Simulation summary

According to PBE, ordered Hf<sub>0.5</sub>Zr<sub>0.5</sub> (space group P-6m2) has a calculated band-gap energy of 0.0 eV. According to HSE06@PBE, ordered AlP<sub>0.5</sub>As<sub>0.5</sub> (space group P-4m2) has a calculated band-gap energy of 1.9 eV. According to rSCAN, AgY<sub>2</sub>Ge<sub>2</sub> (space group P4/mbm) has a calculated band-gap energy of 0.0 eV. According to HSE06@PBE, chalcopyrite AgGaTe<sub>2</sub> has a calculated band-gap energy of 0.9 eV. In experiments on it, the band gap is 1.32 eV (chalcopyrite, 298 K, direct). According to optB88-vdW, La2HgPbSi2 (space group Imm2) has a calculated band-gap energy of 0.0 eV. At the r²SCAN level, ordered Ge<sub>0.25</sub>Si<sub>0.75</sub>O<sub>2</sub> (space group C2/m) shows a calculated band-gap energy of 4.3 eV. At the HSE06@PBE level, Ba2OI2 (space group Cmmm) (+1% uniaxial strain along [010]) shows a calculated band-gap energy of 3.6 eV. At the LDA level, KI (space group Cmcm) shows a calculated band-gap energy of 3.6 eV. In the lab, KI (rocksalt, Fm-3m) shows a band gap of 6.2 eV. According to HSE06@PBE, sphalerite (ZnS) (at 6 GPa) has a calculated band-gap energy of 3.5 eV. Experiment gives ZnS (β, F-43m) at ambient pressure a band gap of 3.6 eV (0 K). According to PBE, WReO6 (space group Pmma) has a calculated band-gap energy of 0.0 eV. According to GW (G₀W₀@PBE), YGa<sub>2</sub>AlN<sub>4</sub> (space group Pm) (+1.6% biaxial strain in the (001) plane) has a calculated band-gap energy of 2.2 eV. According to LDA, cubic perovskite BaTiO<sub>3</sub> has a calculated band-gap energy of 1.8 eV. Experimentally, BaTiO3 (Pm-3m) has a band gap of 3.41 eV (thermal gap from high-temperature equilibrium conductivity (above 600 C), conductivity minimum vs PO2).